## HfTiC2 in Pmmn, orthorhombic
r2SCAN results
volume per atom: 11 Å³ per atom

## KCsAl2Si2 in P4mm, tetragonal
LDA results
volume per atom: 26 Å³ per atom

## SrAg2S2 in I4/mmm, tetragonal
SevenNet-0 (machine-learned potential) results
volume per atom: 22 Å³ per atom

## ScHf3Nb2 in P-62m
PBEsol results
volume per atom: 20 Å³ per atom

## BaMgPt2In in F222
r2SCAN results
volume per atom: 23 Å³ per atom

## InGaN2 in P3m1, -1% uniaxial strain along [0001]
PBEsol results
volume per atom: 13 Å³ per atom

## InAl4N2P3 in R3m, rhombohedral
vdW-DF3-opt2 results
volume per atom: 17 Å³ per atom

## BeZn3Se2STe in Cm, monoclinic
PET-MAD-S 1.6 (machine-learned potential) results
volume per atom: 22 Å³ per atom

## RbCaCO3F in P-6m2, hexagonal
SevenNet-0+D3(BJ) (machine-learned potential) results
volume per atom: 15 Å³ per atom
lab value: RbCaCO3F (P-62m): volume = 15.51 Å³/atom (293 K, diffraction)

## Fe2Al3Ga in C2, monoclinic
HSE06 results
volume per atom: 12 Å³ per atom

## SrGa4Se7 in C2/c, monoclinic
PBEsol results
volume per atom: 28 Å³ per atom

## Ni2Ga2Sn in P-3m1
HSE06 results
volume per atom: 15 Å³ per atom

## BaSrTe2 in R-3m, rhombohedral
r2SCAN results
volume per atom: 41 Å³ per atom

## Cu3Au-type MnNi3
r2SCAN results
volume per atom: 11 Å³ per atom
lab value: volume = 11.60 Å³/atom (diffraction)

## CdAlGaSe3Te in P1, triclinic, +3% biaxial strain in the (100) plane
r2SCAN results
volume per atom: 29 Å³ per atom

## PtSi2 in Fm-3m, cubic
vdW-DF2 results
volume per atom: 18 Å³ per atom